First-principles data

Compound & Symmetry & System & Functional & Atomic volume [Å3/atom] & measured \\
\hline
Ba2MnNbO6 & Fm-3m & non-spin-polarized & r2SCAN meta-GGA & 12.7 & - \\
Ta2GaC MAX phase & P63/mmc & -1% biaxial strain in the (0001) plane & PET-MAD-S 1.6 (machine-learned potential) & 14.0 & - \\
ZrNi2In3 & P6/mmm & - & DFT (PBEsol) & 18.0 & - \\
TaPtNi2Al4 & R3m & - & HSE06 hybrid DFT & 14.2 & - \\
thortveitite (scandium disilicate) & C2/m & at p = 10 GPa & DFT (PBEsol) & 10.9 & Sc2Si2O7 (C2/m) at ambient pressure: volume 11.47 Å³/atom (diffraction) \\
Ti2W2Cu3 & P3m1 & - & PET-MAD-S 1.6 (machine-learned potential) & 14.0 & - \\
CdHg3S3Te & R3m & - & N12 & 27.8 & - \\
V3W2 & C2/m & - & PET-OMat-S (machine-learned potential) & 14.5 & - \\
Ga4NPAs2 & P-4m2 & - & r2SCAN meta-GGA & 18.8 & - \\
Hg3ZnSe4 & Amm2 & - & PET-MAD-S 1.6 (machine-learned potential) & 27.9 & - \\
Ba2SrCaP2O & Cmcm & - & SevenNet-0 (machine-learned potential) & 27.3 & - \\
KIrS2 & P-3m1 & - & MACE-MPA-0+D3(BJ) (machine-learned potential) & 20.1 & - \\